Simulation summary

crystal & space group & case & measured & functional & remark & top zone-centre optical mode [cm^-1] \\
\hline
CdPbGeO4 & Pmc21 & - & - & DFT (PBEsol) & without LO-TO splitting & 500 \\
Ga3Al2P2Sb3 & R3m & - & - & r2SCAN meta-GGA & without LO-TO splitting & 385 \\
Cu2Al3 & P-3m1 & +2% uniaxial strain along [11-20] & - & vdW-DF-cx & without LO-TO splitting & 360 \\
MgCd5Se6 & C222 & - & - & r2SCAN meta-GGA & without LO-TO splitting & 281 \\
β-cristobalite SiO2 & I-42d & (110) plane strained biaxially by +1.5% & unstrained SiO2 (P42/mnm): highest zone-centre phonon = 966.2 cm⁻¹ (Raman) & non-SCC DFTB (tight binding) & without LO-TO splitting & 1178 \\
Na2Li2SrP2 & R-3m & - & - & SG4 & without LO-TO splitting & 386 \\
CsScCdCl6 & P312 & - & - & HSE06 hybrid DFT & without LO-TO splitting & 308 \\
CaPdAuP2 & I-4m2 & - & - & DFT (PBEsol) & without LO-TO splitting & 451 \\